Calculated properties

DFT (r2SCAN) gives PtMn₃As in P4̄m2 a DOS near EF (about ±0.4 eV) of 0.415 states/eV per atom. DFT-PBEsol gives Al₂O₃ in R3̄ (-4.5% biaxial strain in the (0001) plane, other dimensions held) a computed E_gap of 6.74 eV. Measurements on unstrained Al2O3 (R-3c) find a band gap of 8.8 eV. DFT-PBE predicts that Co₉SrGe₄ in I4/mcm has a volume of 13.3 Å3/atom. DFT-PBE gives CeSrO₃ in P3m1 (-3% biaxial strain in the (0001) plane) a static relative permittivity of 22.7. DFT-PBE gives ScZr₃ in Pm3̄m a D_calc of 5.685 g/cc, an average nearest-neighbor distance ⟨dNN⟩ of 3.205 Å, a lattice parameter along the a axis of 4.532 Å and an average distance from the Sc site to its 12 nearest neighbors of 3.205 Å. RPBE gives ordered W₀.₅Mo₀.₅O₃ in Amm2 (remark: doubtful: it includes the strain energy of another functional's geometry) a ΔEf of -1.90 eV per atom. DFT-PBE gives a sheet of TaNbTe2Se2 a ΔEf of -0.61 eV per atom. MACE-MPA-0 (machine-learned potential) predicts that ordered SrZr₀.₅Hf₀.₅O₃ in P4/mmm has a volume of 14.5 Å3/atom.